When MnVPb3O8 [R3m] is calculated with GGA-PBEsol, the largest atomic spin magnetic moment is 1.562 μ_B.
We ran r2SCAN meta-GGA on BiCr2FeO6 [R3] and found that its largest atomic spin magnetic moment is 4.020 μ_B.
When LaFeO3 [P3m1] is calculated with HSE06 hybrid DFT, the largest atomic spin magnetic moment is 4.145 μ_B. Experimentally, LaFeO3 (Pnma) has an ordered moment of 4.4 μB (for Fe, at 110 K, by neutron diffraction, on a polycrystal).
We ran r2SCAN meta-GGA on CaTlVO4 [P212121] and found that its largest atomic spin magnetic moment is 0.000 μ_B.
When CoNaCs2F6 [Fm-3m] is calculated with HSE06 hybrid DFT, the largest atomic spin magnetic moment is 3.279 μ_B.
When Ni3Mn2Sb [P-3m1] is calculated with GGA-PBE, the largest atomic spin magnetic moment is 3.630 μ_B.
When Fe2PO5 [Imma] is calculated with HSE06 hybrid DFT, the largest atomic spin magnetic moment is 3.988 μ_B. Experiment gives Fe2PO5 (Pnma) an ordered moment of 4.22 μB (for Fe, the larger of two iron sites, at 12.1 K).
We ran HSEsol on potassium tetrafluorocuprate(II) [I4/mmm] (remark: not the ground state) and found that its largest atomic spin magnetic moment is 0.830 μ_B.
When a freestanding sheet of ferrous bromide is calculated with HSE06 hybrid DFT (remark: doubtful: the run may have ended in a false, metastable or unconverged electronic or spin state), the largest atomic spin magnetic moment is 3.642 μ_B.
When Fe2BaP2O8 [P-1] (uniaxial [010] strain of +1.6%) is calculated with GGA-PBE, the largest atomic spin magnetic moment is 3.578 μ_B, the E_strain is 0.084 meV/atom and the uniaxial stress (tension positive) is -0.542 GPa. When unstrained Fe2BaP2O8 (R-3) is measured, the ordered moment is 5 μB (for Fe, powder neutron diffraction).
When TaMnNaO5 [C2/c] is calculated with r2SCAN meta-GGA, the largest atomic spin magnetic moment is 2.770 μ_B.
When BiMn2LiO4 [P4/nmm] is calculated with r2SCAN meta-GGA, the largest atomic spin magnetic moment is 4.370 μ_B.
When Ca2MnSi3 [P6/mmm] is calculated with GGA-PBE, the largest atomic spin magnetic moment is 3.780 μ_B.
When CrN [I4/mmm] is calculated with GGA-PBE, the largest atomic spin magnetic moment is 2.090 μ_B. In the lab, CrN (orthorhombic, Pnma) shows an ordered moment of 2.4 μB (for Cr).
When NbRuBa2O6 [P4/mmm] (at a pressure of 7.5 GPa) is calculated with HSEsol, the largest atomic spin magnetic moment is 0.670 μ_B.
When Mn2HgCdS4 [P3m1] is calculated with optB88-vdW (remark: not the ground state), the largest atomic spin magnetic moment is 4.635 μ_B.